BEEF-vdW run on cubic boron monophosphide finished: volume = 12 Å3/atom [experiment: volume = 11.77 Å³/atom (diffraction)]
optB88-vdW run on matlockite-type barium chlorofluoride finished: speed of sound for longitudinal waves = 4.07 km/s, transverse sound speed cT = 2.14 km/s, ΘD = 249 K
HSE06+D3 run on FeSO4 [Pnma] (remark: D3 may have made this false) finished: lattice parameter a = 8.698 Å, b-axis lattice constant = 6.741 Å, c = 4.773 Å [experiment: a = 8.704, b = 6.801, c = 4.787 Å (293 K, diffraction, on the paper's own axes)]
PBE+D3 run on CdCl2-type NiCl2 [R-3m] (remark: D3 may have made this false) finished: total (electronic + ionic) dielectric constant = 7
B3LYP run on PbFeO(BO₃) [Pnma] (remark: in its own antiferromagnetic order) finished: magnetic moment = 0.0 μB/atom
vdW-DF2 run on NaCl-type potassium bromide finished: C33 = 39.5 GPa, C44 = 5.1 GPa, C66 = 5.1 GPa [experiment: C44 = 5.1 GPa (cubic, single crystal, 298 K)]
AFQMC run on cassiterite (tin(IV) oxide), on the r2SCAN structure finished: energy of cohesion = 4.89 eV atom⁻¹ [experiment: cohesive energy = 330 kcal/mol (rutile)]
BEEF-vdW run on YAP (yttrium monoaluminate) finished: bulk modulus K = 188 GPa [experiment: bulk modulus = 204 GPa (room-temperature measured value quoted from Poirier)]
BLYP run on CuCrO2 [R-3m] finished: lattice parameter a = 3.029 Å, c = 17.377 Å [experiment: a = 2.976, c = 17.11 Å (delafossite, 300 K, hexagonal setting, diffraction)]
revPBE run on ordered GaSn₀.₅Ge₀.₅S₃ [Fdd2] finished: lattice parameter a = 7.405 Å, b-axis lattice constant = 46.693 Å, c = 12.435 Å [experiment: a = 7.229, b = 45.366, c = 11.607 Å (298 K, diffraction, on the paper's own axes)]
LAK run on copper diphosphide [P2₁/c] finished: volume = 17 Å3/atom [experiment: volume = 16.14 Å³/atom (diffraction)]
r²SCAN+rVV10 run on α-thorium dicarbide [C2/c] finished: energy of cohesion = 7.66 eV atom⁻¹ [experiment: cohesive energy = 7.35 eV per atom (monoclinic, atomization energy from thermochemical data at 298 K)]
DFT (PBEsol) run on strontium lithium aluminum nitride [P-1] finished: computed bandgap energy = 2.8 eV [experiment: optical gap = 4.7 eV]
DFT-LDA run on hP12-tungsten diboride [P6₃/mmc] finished: bulk modulus K = 351 GPa [experiment: bulk modulus = 349 GPa (powder, ultrasonic)]
rev-vdW-DF2 run on filled skutterudite LaFe₄Sb₁₂ finished: C33 = 197 GPa, C44 = 46.9 GPa, C66 = 46.9 GPa
MS2 run on hafnium tin carbide MAX phase finished: volume = 17 Å3/atom